Calculated properties

DFT-r2SCAN gives CoCuRbF5 [Imma, no. 74] a largest spin moment on one atom of 2.860 μB. GFN1-xTB (tight binding) predicts that SiSn [Pmm2, no. 25] has a volume of 26.4 Å³/atom. DFT (LDA) gives ZnNiLa2O6 [R-3, no. 148] (uniaxial [0001] strain of -1.5%) a volume of 11.0 Å³/atom. r²SCAN+rVV10 gives LaLi4Rb [P6/mmm, no. 191] a density of states within about 0.2 eV of the Fermi level of 0.790 states/eV per atom. DFT-r2SCAN gives Cr2Sc6CN [Fm-3m, no. 225] an energy of formation of -0.55 eV/atom. DFT-PBE predicts that GaAlP2 [P3m1, no. 156] has a volume of 20.9 Å³/atom. GLLB-SC predicts that TiLi4O4 [Cmcm, no. 63] (+1% uniaxial deformation along [001], cell otherwise fixed) (remark: doubtful) has a hole mass (harmonic mean over directions) of 2.548 m_e. DFT-PBE predicts that Y2Ge2O7 [C2/m, no. 12] has a volume of 14.5 Å³/atom. Measurements on Y2Ge2O7 (P41212) find a volume of 13.02 Å³/atom (diffraction). rev-vdW-DF2 predicts that SnPbSe3 [R3m, no. 160] has a density of states within about 0.2 eV of the Fermi level of 0.288 states/eV per atom. PBE+D3(BJ) gives Ga2In2Se3Te [Cm, no. 8] a volume of 28.2 Å³/atom. DFT-r2SCAN gives cubic perovskite BaMoO3 [Pm-3m] (at 2 GPa) a density of states within about 0.2 eV of the Fermi level of 0.375 states/eV per atom. DFT-PBEsol predicts that HfZr2O6 [I4/mmm, no. 139] has a volume of 10.8 Å³/atom. Stillinger-Weber (force field) gives ZnS [P63mc] (+4.5% biaxial strain in the (0001) plane) an energy relative to the unstrained cell of 25.57 meV/atom and a mean in-plane stress, positive in tension of 5.158 GPa. DFT-PBEsol predicts that Ni2CoSi [Fm-3m, no. 225] has a density of 8.086 g/cm³, a mean distance to the nearest neighbour of 2.389 Å, a lattice constant a of 5.517 Å and a mean distance from the Co site to its 8 nearest neighbours of 2.389 Å. SevenNet-l3i5+D3(BJ) (machine-learned potential) gives Ti2NiMgO6 [R3, no. 146] a shear modulus (Hill average) of 73.10 GPa, a Young's modulus (Hill average) of 192.1 GPa, an elastic constant C11 of 300.6 GPa, an elastic constant C12 of 154.8 GPa, an elastic constant C13 of 106.1 GPa and an elastic constant C33 of 239.2 GPa. MS2 gives cubic RbPbI3 [Pm-3m] a mean electron mass of 0.16 m_e.